DFT results

Ag9Au5 (P3m1)
functional: PET-OMAD-S (machine-learned potential)
G_VRH: 37.47 GPa
Young's modulus (Voigt–Reuss–Hill average): 102.7 GPa
c11: 188.5 GPa
c12: 111.3 GPa
c13: 97.33 GPa
c33: 193.4 GPa

In6P5As (P3m1)
functional: SevenNet-0 (machine-learned potential)
G_VRH: 27.72 GPa
Young's modulus (Voigt–Reuss–Hill average): 71.26 GPa
c11: 98.73 GPa
c12: 39.87 GPa
c13: 34.61 GPa
c33: 85.02 GPa

ZnSiO3 (Imm2), started as Imm2
functional: MACE-MPA-0 (machine-learned potential)
G_VRH: 94.45 GPa
Young's modulus (Voigt–Reuss–Hill average): 243.7 GPa
Poisson's ratio (Hill): 0.290
longitudinal acoustic velocity (polycrystalline average): 7.894 km/s
polycrystalline shear wave velocity: 4.292 km/s
θ_D^el: 681.3 K

YScN2 (P4/mmm)
functional: PBEsol
G_VRH: 141.3 GPa
Young's modulus (Voigt–Reuss–Hill average): 338.3 GPa
c11: 372.5 GPa
c12: 93.77 GPa
c13: 90.65 GPa
c33: 380.2 GPa

Cd4SeSTe2 (P4/mmm)
functional: PET-OMat-S (machine-learned potential)
G_VRH: 25.40 GPa
Young's modulus (Voigt–Reuss–Hill average): 65.75 GPa
c11: 93.62 GPa
c12: 32.69 GPa
c13: 32.06 GPa
c33: 99.13 GPa

diamond-cubic Ge (Fd-3m)
functional: PET-OMat-S (machine-learned potential)
G_VRH: 41.73 GPa
Young's modulus (Voigt–Reuss–Hill average): 100.1 GPa
c11: 95.86 GPa
c12: 35.36 GPa
c44: 51.77 GPa
Poisson's ratio (Hill): 0.200
observed: shear modulus 55.3 GPa, Young's modulus 132 GPa, C11 128.53 GPa (single crystal, 293 K, high purity), C12 48.3 GPa (single crystal, 298 K, adiabatic), C44 68.3 GPa (diamond, 298 K, ultrasound), Poisson's ratio 0.278 (diamond cubic, 125 to 375 K)

BiRuV2O6 (R3)
functional: PET-OMat-S (machine-learned potential)
remark: not the ground state
G_VRH: 38.96 GPa
Young's modulus (Voigt–Reuss–Hill average): 107.9 GPa
c11: 228.7 GPa
c12: 156.1 GPa
c13: 130.0 GPa
c33: 161.5 GPa

PbCdF4 (P4/mmm)
functional: SevenNet-l3i5 (machine-learned potential)
G_VRH: 20.85 GPa
Young's modulus (Voigt–Reuss–Hill average): 57.32 GPa
c11: 109.4 GPa
c12: 64.80 GPa
c13: 50.69 GPa
c33: 132.9 GPa